Formula & Space group & Case & Method & Remark & top zone-centre optical mode [1/cm] & expt. \\
\hline
CdAs2PbO6 & R3 & on the lattice of CdSb2PbO6 & DFT-r2SCAN & without LO-TO splitting & 763 & - \\
SrPd2Sn2 & I4/mmm & - & DFT-PBEsol & without LO-TO splitting & 188 & - \\
AgInSe2 & R-3m & +1.5% biaxial strain in the (11-20) plane, other dimensions held & DFT-PBEsol & without LO-TO splitting & 158 & unstrained AgInSe2 (I-42d): highest zone-centre phonon 219 cm⁻¹ (single crystal, polarised far-infrared reflectivity at room temperature) \\
VPb₂Br₆ & C2/m & - & r²SCAN+rVV10 & without LO-TO splitting & 220 & - \\
RhPdZnAl & P4mm & at 12 GPa & MACE-MPA-0 (machine-learned potential) & without LO-TO splitting & 339 & - \\
Zn₂N & Pnnm & on the lattice of Co2N & PET-OMat-S (machine-learned potential) & without LO-TO splitting & 708 & - \\
SrLiBi & P6₃/mmc & - & DFT-r2SCAN & without LO-TO splitting & 348 & - \\
SnGe₅C₂ & R3m & - & DFT-PBEsol & without LO-TO splitting & 874 & - \\
NbTe₂ & P6₃/mmc & - & rVV10 & without LO-TO splitting & 243 & NbTe2 (monoclinic distorted 1T, C2/m): highest zone-centre phonon 254.1 cm⁻¹ (Raman spectroscopy) \\
InGaMgO₄ & Imma & - & DFT-r2SCAN & without LO-TO splitting & 647 & - \\
ScBi₂O₄Br & P4/mmm & - & DFT-PBEsol & without LO-TO splitting & 555 & - \\
Ca₂Li₃Ga & Cm & - & PET-OMat-S (machine-learned potential) & without LO-TO splitting & 319 & - \\
Cu₂Hg₂Ga₂TeS₅ & P1 & on the lattice of Cu2Hg2In2TeS5 & PET-OMAD-S (machine-learned potential) & without LO-TO splitting & 303 & - \\
Fr₂CuAgO₄ & Amm2 & +3% uniaxial strain along [100], other dimensions held & DFT-HSE06 & without LO-TO splitting & 632 & - \\
Mn₄Zn₃GaSi₄ & Amm2 & - & PET-OMat-S (machine-learned potential) & without LO-TO splitting & 379 & - \\
Ca₂In₃GaTe₈ & Pm & +3.6% biaxial strain in the (010) plane, other dimensions held & DFT-PBEsol & without LO-TO splitting & 200 & - \\